hybrid DFT (HSE06) run on Pb2 S6 Ti1 V1 (Pmm2, no. 25), +1.6% biaxial strain in the (001) plane finished: maximum site-projected spin moment = 1.002 μB
DFT (r2SCAN) run on Ag3 P7 Sn1 (P2₁/m, no. 11), +3% biaxial strain in the (001) plane, other dimensions held (remark: doubtful) finished: energy difference ΔE with respect to the unstrained lattice = 17.83 meV/atom
PET-OMat-S+D3(BJ) (machine-learned potential) run on tritin tetranitride (Sn₃N₄) (I-43d, no. 220) finished: compression modulus = 71 GPa [expt.: Sn3N4 (Fd-3m): bulk modulus 158 GPa (powder, high-pressure X-ray diffraction in argon)]
DFT (PBE) run on WSi (P-6m2) finished: calculated density = 11.68 g/cc, mean NN distance = 2.527 Å, lattice parameter a = 3.147 Å, c-axis lattice parameter = 3.514 Å, average distance from the Si site to its 6 nearest neighbors = 2.527 Å
DFT (PBEsol) run on WCoGe2Si2 (P4/mmm), on the lattice of WMoGe2Si2 finished: electronic density of states near the Fermi level (within about 0.2 eV) = 0.390 states/eV per atom, free-carrier plasma energy averaged over all directions = 4.193 eV, Drude plasma frequency for light polarized in the basal plane = 4.608 eV, Drude plasma energy ħω_p along the c axis = 3.203 eV, orientation-averaged ρλ product = 17.11 10⁻¹⁶ Ω m², basal-plane resistivity scaling figure of merit (ρ_0λ) = 15.26 10⁻¹⁶ Ω m²
DFT (r2SCAN) run on Ag1 Cu3 Pt1 (R3m, no. 160), +2.4% biaxial strain in the (11-20) plane finished: electronic density of states near the Fermi level (within about 0.2 eV) = 0.316 states/eV per atom
DFT (r2SCAN) run on Hf1 O4 Sn1 (P-4m2, no. 115) finished: calculated direct gap E_g,dir = 2.395 eV
GW (G0W0 from PBE) run on ordered In₀.₂₅Al₀.₇₅As (Amm2, no. 38) finished: calculated energy band gap = 1.7 eV
DFT (PBEsol) run on Mg6 O12 Te1 W1 (R-3, no. 148) finished: static relative permittivity = 15
DFT (PBEsol) run on MgZnO2 (R-3m), +2% biaxial strain in the (0001) plane, other dimensions held finished: energy difference ΔE with respect to the unstrained lattice = 9.212 meV/atom, average in-plane stress (tensile positive) = 7.707 GPa
PBE+U run on Ba3 Co1 Ir2 O9 (P6₃/mmc, no. 194) finished: maximum site-projected spin moment = 2.830 μB
DFT (r2SCAN) run on Al1 As1 B1 N1 (R3m, no. 160) finished: volume = 13 Å³ per atom